DFT results

Q: What does MS2 give for MgSe2Te2Zn3 in P3m1 (at p = 2 GPa)?
A: The mean atomic volume is 25.5 Å³ per atom.

Task: estimate the MS2 result for Pb2CGe in I-42d (remark: doubtful: it includes the strain energy of another functional's geometry).
Answer: E_form 0.99 eV per atom

Task: estimate the PBEsol result for MgHf2C in R3m.
Answer: room-temperature resistivity 27.1 micro-ohm cm

Task: estimate the PBEsol result for Ge2HfNbTa2 in Cmcm (at p = 5 GPa) (remark: without LO-TO splitting).
Answer: ω_max(Γ) 283 cm⁻¹

Task: estimate the HSE06+BSE result for O6PbSiTe in P312 (in the unit cell of PbGeTeO6).
Answer: Eb^exc of the direct-exciton ground state 0.371 eV, lowest bright exciton energy 3.202 eV and index of refraction at 589 nm (excitons included) 2.132

Q: What does r²SCAN give for Al2CaS4 in P-42m?
A: The electron band mass is 0.35 m0.

Task: estimate the SevenNet-0 (machine-learned potential) result for Cd3Al2Se6 in R3.
Answer: C44 12.17 GPa, maximum zone-centre phonon frequency ω_max of the modelled cell 333.6 cm⁻¹, νH 0.255, isotropic aggregate VP 2.980 km/s, shear sound speed (polycrystalline) 1.710 km/s and elastic Debye temperature θD 184.9 K

Q: What does HSEsol give for As2CrTa in P-3m1?
A: The mean atomic volume is 16.9 Å³ per atom.

Task: estimate the r²SCAN result for CuO4Sr2Zn in P4/mmm (+1% equibiaxial strain in (001)).
Answer: a-axis length 3.814 angstrom, unit-cell parameter c 8.845 angstrom, D_calc 4.750 g/cc, mean nearest-neighbour (NN) spacing 2.012 angstrom, shortest Zn nearest-neighbour distance 1.751 angstrom and longest center-to-vertex distance in the Zn coordination polyhedron 1.751 angstrom

Q: What does PET-OMat-S (machine-learned potential) give for AuPt2Sc3 in P4/mmm (remark: without LO-TO splitting)?
A: The ω_max(Γ) is 255 cm⁻¹.

Task: estimate the PBEsol result for BaGe2Pt3 in P6/mmm.
Answer: direction-averaged Drude plasma frequency 5.480 eV, intraband plasma frequency ωp (E ∥ ab) 4.237 eV, unscreened plasma frequency along c 7.361 eV, ρ × λ (directional average) 10.95 10⁻¹⁶ Ω m², resistivity–mean free path product in the basal plane 14.14 10⁻¹⁶ Ω m² and bulk resistivity × MFP, c direction 7.542 10⁻¹⁶ Ω m²

Q: What does PBEsol give for Mn3Pt in P4mm (remark: not the ground state)?
A: The mean atomic volume is 12.2 Å³ per atom.
Experimentally, Mn3Pt (Pm-3m) has a volume of 14.08 Å³/atom (diffraction).

Q: What does r²SCAN give for BeBrCl3Cu2 in Cm (-0.8% equibiaxial strain in (010))?
A: The E(ε) − E(0) is 0.431 meV atom⁻¹ and the mean in-plane normal stress in the tension-positive convention is -0.418 GPa.

Task: estimate the r²SCAN result for CaSb2O6 in C2/m.
Answer: D_calc 5.007 g/cc, mean nearest-neighbour (NN) spacing 1.981 angstrom, a-axis length 10.04 angstrom, lattice constant b 3.914 angstrom, unit-cell parameter c 7.307 angstrom and angle β between the conventional lattice vectors a and c 118.8 degrees

Task: estimate the r²SCAN result for B2CoMn3 in Fmm2.
Answer: D_calc 7.368 g/cc, mean nearest-neighbour (NN) spacing 2.157 angstrom, a-axis length 4.249 angstrom, lattice constant b 7.185 angstrom, unit-cell parameter c 7.246 angstrom and mean interatomic distance between manganese and its 15 nearest neighbouring atoms 2.510 angstrom

Task: estimate the MACE-MPA-0 (machine-learned potential) result for Ba4SSe2Te in Pmmm.
Answer: bulk modulus B0 38 GPa